Calculated properties

A (110) slab of molybdenum in Im-3m, No. 229 (11.2 Å film) was studied in CHGNet 0.3.0 (machine-learned potential), where its surface energy equals 1.9 J m⁻². In the lab, Mo (Im-3m) shows a mean surface energy of 2.6 J/m².
Within PBEsol, Au substituting for Cu in CoCuO4 in Cmmm (1 in 4) (remark: doubtful) is found to have a substitutional energy of 0.8 eV.
Within revPBE, palladium in Fm-3m, No. 225 is found to have a density of states within about 0.2 eV of the Fermi energy of 2.241 states/eV per atom and a ⟨vF⟩ of 2.737 10⁵ m/s.
The point defect V_{Zn}^× in K4ZnP2 in R-3m, No. 166 (28-atom cell, from the pure elements) was studied in MACE-MPA-0 (machine-learned potential), where its formation enthalpy equals 2.5 eV.
The point defect Sn_{Ge} (site 4 of 8) in Ge4Si3 in Cm, No. 8 (1 in 24) was studied in rVV10 (remark: doubtful: it includes the strain energy of another functional's geometry), where its substitutional energy equals 0.4 eV.
Within PBEsol, the (110) surface of Heusler Co2MnGa in Fm-3m (8.0 Å film) is found to have a density of states within about 0.2 eV of the Fermi energy of 0.993 states/eV per atom, a spin polarization around the Fermi energy of 18.63 % and a largest on-site spin moment of 3.046 Bohr magnetons.
Within SevenNet-0 (machine-learned potential), In4Se3 in Pnnm (remark: doubtful: it relaxed to a cell whose proportions differ from the given one's by over 8%) is found to have a heat of formation of -0.4 eV per atom.
The (11-20) surface of In2GaAlN4 in P3m1 (5.1 Å film) was studied in TPSS, where its conduction band minimum below the vacuum level equals 4.5 eV.
A (110) slab of cubic zinc selenide (7.9 Å film) was studied in revPBE, where its calculated smallest valence-to-conduction band gap at the same k-point equals 2.150 eV. Experimentally, bulk ZnSe (cubic, F-43m) has a band gap of 2.67 eV (300 K).
H4MnO2BrCl in Cm, No. 8 was studied in revTPSS (remark: not the ground state; doubtful: it includes the strain energy of another functional's geometry), where its heat of formation equals -0.9 eV per atom.
A (001) slab of yttrium niobate in P2/c, No. 13 (8.0 Å film) was studied in PBE, where its average nearest-neighbour interatomic distance equals 1.946 Å, its distance between the top and bottom atomic planes of the slab equals 7.316 Å and its min. internuclear distance equals 1.839 Å.
Within MACE-MPA-0 (machine-learned potential), Lu4Pt2CoNiSb4 in R3m, No. 160 is found to have a compression modulus of 108 GPa.
Within PBEsol, the point defect O_{i}^× in ordered MnZr0.5Ti0.5O3 in R3, No. 146 (40-atom cell, from the pure elements) is found to have a formation enthalpy of -0.3 eV.
Within PBE, the point defect V_{O}^× (next to 3 Ti) in ordered Hf0.5Ti0.5O2 in Cm, No. 8 (36-atom cell) is found to have a net spin magnetisation per cell of 0.000 Bohr magnetons and a largest on-site spin moment of 0.179 Bohr magnetons.
NaMgF3 in Cmcm was studied in PBEsol, where its heat of formation equals -3.2 eV per atom. In experiments on NaMgF3 (Pnma), the formation enthalpy is -1702 kJ/mol (powder, 298 K, precipitation calorimetry).
Within PBE, CuSn4AuBi4 in C2 is found to have a unit-cell parameter a of 6.679 Å, a b lattice parameter of 12.66 Å, a unit-cell edge length c of 6.606 Å, a density of 9.339 g/cm^3, an average nearest-neighbour interatomic distance of 2.889 Å and a lattice angle β of the conventional cell of 90.00 degrees.
Within PBE+D3(BJ), InGa5P3Sb2As in Pm, No. 6 is found to have a calculated VBM–CBM gap of 0.2 eV.
ordered In0.6Al0.4As in Cm, No. 8 was studied in r2SCAN, where its unit-cell parameter a equals 7.252 Å, its b lattice parameter equals 21.01 Å and its unit-cell edge length c equals 4.186 Å.
The (11-20) surface of InGaNAs in P3m1 (3.8 Å film) was studied in PBE, where its ionization potential (IP) equals 5.3 eV.
The (0001) surface of TiGe in P63/mmc (15.2 Å film) was studied in PBEsol (remark: doubtful: it includes the strain energy of another functional's geometry), where its surface energy equals 1.4 J m⁻².
The point defect C_{i}^× in CSi3 in P3m1, No. 156 (36-atom cell) was studied in GFN1-xTB (tight binding), where its density of states within about 0.4 eV of the Fermi energy equals 0.141 states/eV per atom.
Within revPBE, beta-cobalt is found to have a density of states within about 0.4 eV of the Fermi energy of 1.107 states/eV per atom, a spin polarization around the Fermi energy of -74.99 % and a largest on-site spin moment of 1.777 Bohr magnetons. Measurements on Co (cubic close-packed (fcc), nanocrystalline, Fm-3m) find an ordered moment of 1.8 μB (film, 21.6 nm, for Co, 300 K, SQUID magnetometry).
Within PET-MAD-S 1.6 (machine-learned potential), ordered InGa0.5Al0.5BAs3 in Cm, No. 8 is found to have a cell volume per atom of 21 Å^3/atom.
The (110) surface of anatase HfO2 in I41/amd (5.6 Å film) was studied in CHGNet 0.3.0 (machine-learned potential), where its surface energy equals 1.4 J m⁻².
Within PBE, the (010) surface of Ba2LaNbO6 in C2/m (6.1 Å film) is found to have a surface energy of 0.8 J m⁻².
The point defect P_{S} (site 1 of 3) in a sheet of ordered Hf0.5Zr0.5S1.5Se0.5 (5.56% P) was studied in PBE (remark: doubtful: the k-mesh, or the interpolation on it, may be too coarse), where its work function equals 6.1 eV.
Within PBE, Ni substituting for Co in Co2Cu3 in R-3m (25% Ni) is found to have a unit-cell parameter a of 2.514 Å, a unit-cell edge length c of 31.53 Å, an avg. dopant–NN distance (12 neighbors) of 2.522 Å and a relative variation of the volume per atom of -0.287 %.
A (11-20) slab of ordered In0.5Al0.5N in P3m1, No. 156 (6.6 Å film) was studied in PBEsol, where its conduction band minimum below the vacuum level equals 4.3 eV.
ZnSnCTe in R3m, No. 160 was studied in PBE, where its density of states within about 0.4 eV of the Fermi energy equals 0.117 states/eV per atom.
The point defect Ga_{Ge} in LaPd2Ge2 in I4/mmm, No. 139 (25% Ga) was studied in r2SCAN, where its unit-cell parameter a equals 4.403 Å, its unit-cell edge length c equals 10.08 Å, its avg. dopant–NN distance (5 neighbors) equals 2.537 Å and its relative variation of the volume per atom equals 0.363 %.
Within PBEsol, ordered Na0.5Li0.5Si2N3 in Cm, No. 8 is found to have an average electronic part of the relative permittivity of 4.268 and a direction-averaged n(0) of 2.066.
CsI in Fm-3m was studied in PBEsol, where its cell volume per atom equals 56 Å^3/atom. Experiment gives CsI (Pm-3m) a volume of 47.62 Å³/atom (diffraction).